DFT results

We ran GGA-PBEsol on TaNbC2 (P-4m2) and found that its θD from elastic constants is 404.5 K.
When Ga3AlP4 (P-4m2, No. 115) is calculated with GGA-PBEsol, the θD from elastic constants is 451.2 K.
We ran GGA-PBEsol on AgCuAl2 (P-6m2, No. 187) and found that its θD from elastic constants is 352.2 K.
When HfWC (P3m1, No. 156) is calculated with r²SCAN, the θD from elastic constants is 406.7 K.
We ran GGA-PBEsol on Cd3MgS4 (P-4m2, No. 115) and found that its θD from elastic constants is 236.6 K.
We ran r²SCAN on HfWSi (P3m1) and found that its θD from elastic constants is 215.1 K.
When Pb4TeSe3 (Pm-3m) is calculated with PET-OMAD-S (machine-learned potential), the θD from elastic constants is 171.2 K.
We ran PET-OMAD-S (machine-learned potential) on Hf3AlB8 (P6/mmm, No. 191) and found that its θD from elastic constants is 673.3 K.
When NiRhAl2 (P4/mmm) is calculated with GGA-PBEsol, the θD from elastic constants is 496.3 K.
We ran GGA-PBEsol on BaAlGe (P-6m2, No. 187) and found that its θD from elastic constants is 300.3 K.
As measured, Au (Fm-3m) has a Debye temperature of 165 K (compiled low-temperature limit). We ran LDA on gold and found that its θD from elastic constants is 154.6 K.
As measured, MgCO3 (R-3c) has a Debye temperature of 746.8 K (single crystal, 298 K, from elastic constants, Hill average from single-crystal elastic constants, ultrasonic pulse). We ran GGA-PBEsol on magnesite (magnesium carbonate) and found that its θD from elastic constants is 743.2 K.
When CrB-type calcium monosilicide is calculated with GGA-PBEsol, the θD from elastic constants is 472.5 K.
When VB2 (P6/mmm) at ambient pressure is measured, the Debye temperature is 880 K. When AlB2-type vanadium diboride (P6/mmm, No. 191) (pressure: 15 GPa) is calculated with GGA-PBE, the θD from elastic constants is 1202 K.
We ran GGA-PBEsol on TiAg2Al (P4mm, No. 99) and found that its θD from elastic constants is 335.5 K.
We ran GGA-PBEsol on K3NaH4 (Pm-3m) and found that its θD from elastic constants is 348.5 K.
When K2HI (P4/mmm, No. 123) is calculated with GGA-PBEsol, the θD from elastic constants is 173.2 K.
We ran GGA-PBEsol on IrCuAl2 (P4/mmm, No. 123) and found that its θD from elastic constants is 408.9 K.
In the lab, Zr (phase not stated) shows a Debye temperature of 291 K (low temperature limit). We ran GGA-PBEsol on face-centered cubic zirconium and found that its θD from elastic constants is 259.5 K.
When MgZnS2 (P-4m2, No. 115) is calculated with LDA, the θD from elastic constants is 348.5 K.
When LaCu2 (P6/mmm) is calculated with LDA, the θD from elastic constants is 205.0 K.
We ran GGA-PBE on RhIrAl2 (P4/mmm, No. 123) and found that its θD from elastic constants is 417.8 K.
When ZrTaC2 (P4/mmm, No. 123) is calculated with GGA-PBEsol, the θD from elastic constants is 650.8 K.
When YInN2 (P-4m2, No. 115) is calculated with GGA-PBEsol, the θD from elastic constants is 315.3 K.
We ran r²SCAN on TiTaGe2 (R-3m, No. 166) and found that its θD from elastic constants is 333.8 K.
When VW2MoC4 (Pmm2, No. 25) is calculated with GGA-PBEsol, the θD from elastic constants is 684.2 K.
We ran GGA-PBEsol on Ti2RuMo (P4/mmm, No. 123) and found that its θD from elastic constants is 429.4 K.
We ran PET-OMAD-S (machine-learned potential) on Sc4Se3N (Pm-3m, No. 221) and found that its θD from elastic constants is 436.5 K.
We ran GGA-PBEsol on HfZrCN (P3m1, No. 156) and found that its θD from elastic constants is 565.8 K.
When TiNbMoRh (F-43m) is calculated with r²SCAN, the θD from elastic constants is 430.5 K.
When PdSiGe (I-4m2) is calculated with r²SCAN, the θD from elastic constants is 133.0 K.
When TiRhCuAl (P4mm, No. 99) is calculated with GGA-PBEsol, the θD from elastic constants is 431.4 K.